Calculated properties

With MACE-MPA-0 (machine-learned potential), we obtain for Hf4MoCN4 (I4mm, no. 107) an atomic volume of 11.6 A^3/atom.

Calculations on Nb2VPt (P42/mmc, no. 131) (no spin) with OFR2 yield a D(E) averaged from about 0.4 eV below to about 0.4 eV above EF of 1.167 states/eV per atom and a ΔE with respect to the FM-initialized state of 47.87 meV per V atom.

With GGA-PBEsol, we obtain for Co2AgGe4 (R-3m, no. 166) a B0 of 119 GPa.

Calculations on GeI3 (R-3, no. 148) with rev-vdW-DF2 yield an atomic volume of 42.4 A^3/atom.

With r2SCAN+rVV10, we obtain for Pt5Ni4Co (P4/mmm, no. 123) a D(E) averaged from about 0.2 eV below to about 0.2 eV above EF of 0.955 states/eV per atom, a near-EF spin polarization of -61.60 % and a largest on-site spin moment of 2.141 μ_B.

Calculations on H2MnO2 (C2/m, no. 12) with rev-vdW-DF2 yield an atomic volume of 8.8 A^3/atom. Measurements on H2MnO2 (P-3m1) find a volume of 8.20 Å³/atom (300 K, diffraction).

With r2SCANh, we obtain for C10H12N2O8S2 (P-1, no. 2) (-1% biaxial strain in the (001) plane) a computed lowest direct bandgap of 4.768 eV.

With PET-MAD-S 1.6 (machine-learned potential), we obtain for PoSe3 (Im-3m, no. 229) (+2.25% biaxial strain in the (001) plane) an energy difference ΔE with respect to the unstrained lattice of 9.439 meV atom⁻¹ and an average of the two in-plane principal stresses (tension taken as positive) of 2.499 GPa.

Calculations on MgTiCdGa (Pmmm, no. 47) (-1.5% biaxial strain in the (010) plane, other dimensions held) with HSE06 yield a computed VBM–CBM gap of 0.00 eV.

Calculations on CsMg4SbAs2 (P4/mmm, no. 123) with CAM-B3LYP yield an atomic volume of 29.1 A^3/atom.

Calculations on MgS2 (Pa-3, no. 205) with rSCAN yield a me* of 0.77 m_0.

Calculations on Mg2Sc2Au (I4/mmm, no. 139) with GGA-PBEsol yield a lowest ω_opt(Γ) (< 0 if imaginary) of 73.28 cm⁻¹.